Computed values

According to DFT-r2SCAN, SrCaAg2AsP (space group P-3m1, #164) has a volume of 22.8 Å³ per atom.

According to rVV10, ordered InAs0.5P0.5 (space group P4/mmm, #123) (+0.75% shear strain between [001] and [110]) has a density of states within about 0.2 eV of the Fermi level of 0.635 states/eV per atom.

According to rVV10, C4H12F4O2Se2Sn2 (space group P-1, #2) (+2.4% uniaxial strain along [100]) has a volume of 12.0 Å³ per atom.

At the DFT-r2SCAN level, Mg2Cu3SbO6 (space group R-3c, #167) (-2.4% biaxial strain in the (10-10) plane, other dimensions held) shows a mean distance to the nearest neighbour of 1.857 Å, a shortest distance from Cu to its first shell of neighbours of 1.807 Å and a longest distance from Cu to its first shell of neighbours of 1.807 Å.

At the DFT-r2SCAN level, MgNiSn2O6 (space group R3, #146) (spins alternating (0001) planes) shows a volume of 11.2 Å³ per atom.

According to DFT-r2SCAN, La2CoPtC (space group P4/mmm) (on the lattice of La2CoAuC) has a calculated band gap of 0.00 eV.

At the SevenNet-l3i5 (machine-learned potential) level, Sr2Pd3ZnGe4 (space group P-4m2, #115) shows a bulk modulus of 75 GPa.

At the CAM-B3LYP level, C4H10N4S2 (space group P-1, #2) (at 4 GPa) shows a calculated smallest direct gap of 7.725 eV.

At the PET-OMAD-S+D3(BJ) (machine-learned potential) level, ordered RbTe0.75Se0.25 (space group Pm, #6) (-3% biaxial strain in the (001) plane) shows a volume of 32.0 Å³ per atom.

According to DFT-r2SCAN, arsenic(V) chloride (space group P6_3/mmc, #194) has a mean electron effective mass of 0.61 electron masses.

At the PBEsol+U level, LuNi2TaO6 (space group R3, #146) shows a largest spin moment on one atom of 1.769 μB.

According to r²SCAN+D3(BJ), Se2S (space group C2, #5) (remark: doubtful) has a mean electron effective mass of 0.33 electron masses.

According to vdW-DF-cx, ilmenite NiTiO3 (space group R-3) has a net magnetic moment of 0.00 μB per atom. As measured, it has a saturation moment per atom of 0.446 μB (in a saturating field, 1.5 K, pulsed-field magnetisation).

At the DFT-PBEsol level, MoSiC2 (space group P-4m2, #115) (at 7.5 GPa) shows a density of states within about 0.2 eV of the Fermi level of 0.668 states/eV per atom and a mean Fermi velocity of 3.951 10⁵ m/s.

At the DFT-r2SCAN level, TaNbWMo (space group Imm2, #44) shows a density of states within about 0.4 eV of the Fermi level of 0.726 states/eV per atom and an energy relative to the P4mm order of 0.878 meV/atom.

According to DFT-PBEsol, CoFe3PtNi (space group Pm, #6) has a net magnetic moment of 1.75 μB per atom.

According to MS-B86bl, CoPd2 (space group Immm, #71) has a density of states within about 0.2 eV of the Fermi level of 0.569 states/eV per atom, a mean Fermi velocity of 5.166 10⁵ m/s, a spin polarisation near the Fermi level of -47.98 % and a largest spin moment on one atom of 2.166 μB.

At the DFT (LDA) level, NaZrPO5 (space group C2/c, #15) shows a mean electron effective mass of 1.40 electron masses.

According to SevenNet-0 (machine-learned potential), Ag4La3SbO4S4 (space group I4mm, #107) has a volume of 18.7 Å³ per atom.

At the DFT (LDA) level, ordered GaTe0.5S0.5 (space group R3m, #160) (-3% uniaxial strain along [1-100]) shows a calculated smallest direct gap of 0.361 eV.

According to HSEsol, Pd2P (space group Cmc21) has a calculated band gap of 0.00 eV.

At the HSE06+D3 level, C17H15NO4 (space group P1, #1) (at 3 GPa) shows a longest distance from O to its first shell of neighbours of 1.231 Å and a change in volume of -13.89 %.

According to DD-RSH-CAM, GaBPAs (space group R3m, #160) (+2.4% biaxial strain in the (0001) plane) has a calculated band gap of 1.48 eV.

At the SevenNet-l3i5 (machine-learned potential) level, SbAuF6 (space group Fm-3m) shows a shear modulus (Hill average) of 0.84 GPa, a Young's modulus (Hill average) of 2.49 GPa, an elastic constant C11 of 23.20 GPa, an elastic constant C12 of 22.88 GPa, an elastic constant C44 of 2.10 GPa and a Poisson's ratio (Hill average) of 0.482.